At the PBE+D3(BJ) level, Mo₂SSe₂Te (Cm) shows a shortest center-to-vertex distance in the Mo coordination polyhedron of 2.417 angstrom and a largest Mo–ligand distance in the first coordination shell of 2.703 angstrom.
According to PET-MAD-S 1.6 (machine-learned potential), In₂AlNAs₂ (Imm2) has a G_Hill of 35.94 GPa and an E_Hill of 94.01 GPa.
At the PBE+D3(BJ) level, TiSn3Se8 (P-3m1) (+2% uniaxial strain along [1-100]) shows a ⟨ε⊥⟩ of -0.642 %.
According to revTPSS, WMoO6 (Cmm2) has a calculated bandgap of 1.2 eV.
According to MACE-MPA-0 (machine-learned potential), PtNiAlAs (Pmn2₁) has a mean atomic volume of 15 Å3/atom.
According to DFT-PBE, HgSO4 (F-43m) (at 2 GPa) has a mean atomic volume of 25 Å3/atom. As measured, HgSO4 (Pmn21) at ambient pressure has a volume of 12.59 Å³/atom (diffraction).
According to PW91, a sheet of yttrium triiodide has an ionization potential of 6.4 eV.
According to WC, titanium (Fm3̄m) (remark: doubtful: it includes the strain energy of another functional's geometry) has an energy with respect to the hexagonal close-packed structure of 57.32 meV atom⁻¹.
According to rev-vdW-DF2, NbWSe₄ (P6̄m2) ((0001) in-plane biaxial strain of +3.6%, no out-of-plane cell relaxation) has a calculated bandgap of 0.0 eV.
At the PBE0@PBE level, GeBiSb₃S₇ (P3m1) shows a calculated lowest direct bandgap of 1.402 eV.
At the PBE+D3(BJ) level, Al₂BiPO₈ (P222) shows a length of lattice vector a of 4.823 angstrom, a unit-cell parameter b of 5.571 angstrom, a unit-cell edge length c of 6.917 angstrom, a calculated density of 3.770 g/cc and a ⟨dNN⟩ of 1.736 angstrom.
According to vdW-DF-C09, Mo₃WS₈ (Pmm2) (remark: without LO-TO splitting) has a highest optical phonon frequency at Γ of 466 cm-1.
At the PET-OMat-S (machine-learned potential) level, Zr₂Ga₆C (Fm3̄m) shows an elastic modulus C11 of 87.40 GPa, an elastic modulus C12 of 91.60 GPa and an elastic modulus C44 of -125.0 GPa.
At the MACE-MPA-0 (machine-learned potential) level, Cd5ZnSe6 (C2/m) shows a mean atomic volume of 24 Å3/atom.
According to LAK, ZrTiAs2 (P-6m2) (P-6m2 order with 9% unlike pairs) has a calculated bandgap of 0.0 eV.
According to HSE06@PBE, BaAl2HfO6 (R32) has a calculated bandgap of 5.0 eV.
At the PW91 level, HfCrSb₂ (P3̄m1) (in the TiCrSb₂ lattice) shows an electronic density of states near the Fermi level (within about 0.2 eV) of 0.626 states/eV per atom, an average Fermi velocity of 3.334 10⁵ m/s, a spin polarization near the Fermi level of 29.04 % and a maximum atom-resolved spin moment of 2.995 Bohr magnetons.
According to PET-OMat-S (machine-learned potential), RhCo₆Ni₅ (P3m1) (remark: without LO-TO splitting) has a highest optical phonon frequency at Γ of 288 cm-1.
According to DFT (LDA), HfGe₅N₈ (R3̄m) has a hole eff. mass (directional harmonic avg.) of 0.466 mₑ.
At the PBE+D3(BJ) level, NbPtS₄ (P2/m) shows a shortest center-to-vertex distance in the Nb coordination polyhedron of 2.441 angstrom and a largest Nb–ligand distance in the first coordination shell of 2.486 angstrom.
According to DFT-PBEsol, KLaTi₂O₆ (Amm2) has a calculated bandgap of 2.1 eV.
At the PET-MAD-S 1.6 (machine-learned potential) level, rock-salt InN (Fm-3m) shows a G_Hill of 105.9 GPa, an E_Hill of 267.3 GPa, an elastic modulus C11 of 286.6 GPa, an elastic modulus C12 of 137.9 GPa and an elastic modulus C44 of 134.2 GPa.
At the DFT-PBEsol level, Hf₂TaNbC₄ (C2/m) (+1.5% equibiaxial strain in (001)) shows a mean atomic volume of 12 Å3/atom.
According to rSCAN, Ni₂AgIn₃ (Cmmm) (remark: doubtful: it includes the strain energy of another functional's geometry) has an enthalpy of formation of -0.1 eV atom⁻¹.